Simulation summary

1. CoMo7 (R-3m): PBEsol (remark: not the ground state) polycrystalline transverse sound velocity 3.151 km/s, elastic Debye temperature θD 428.5 K
2. CoPt3Si4Y2 (P-4m2): PBEsol polycrystalline transverse sound velocity 2.501 km/s, elastic Debye temperature θD 329.7 K
3. FePt9V2 (P4/mmm): PBEsol polycrystalline transverse sound velocity 2.509 km/s, elastic Debye temperature θD 343.1 K
4. CaZn2S3 (C2/m): PBEsol polycrystalline transverse sound velocity 2.683 km/s, elastic Debye temperature θD 342.4 K
5. RbKH2I4 (I4): MACE-MPA-0 (machine-learned potential) polycrystalline transverse sound velocity 1.119 km/s, elastic Debye temperature θD 110.8 K
6. F4Gd3O2 (I4/mmm): PBEsol polycrystalline transverse sound velocity 2.603 km/s, elastic Debye temperature θD 365.1 K
7. Hg3Ru2Y (P6/mmm), keeping the YRu2Zn3 lattice: HSE06 polycrystalline transverse sound velocity 2.349 km/s, elastic Debye temperature θD 310.0 K
8. BGaN2 (P3m1): PBEsol polycrystalline transverse sound velocity 5.120 km/s, elastic Debye temperature θD 828.8 K
9. Br3Cd3Sb (Pm): BLYP polycrystalline transverse sound velocity 1.144 km/s, elastic Debye temperature θD 109.7 K
10. BAl2P2As (P3m1): r2SCAN polycrystalline transverse sound velocity 4.457 km/s, elastic Debye temperature θD 558.5 K
11. AgInSe2 (Fd-3m): PET-MAD-S 1.6 (machine-learned potential) polycrystalline transverse sound velocity 1.823 km/s, elastic Debye temperature θD 216.2 K; vs observed: AgInSe2 (chalcopyrite, I-42d): Debye temperature = 138 K (single crystal); AgInSe2 (tetragonal chalcopyrite, I-42d): transverse speed of sound = 1.515 km/s (ceramic, ultrasonic resonance interference)
12. Al4CoIr2Ni (P4mm): HSE06 polycrystalline transverse sound velocity 3.600 km/s, elastic Debye temperature θD 510.4 K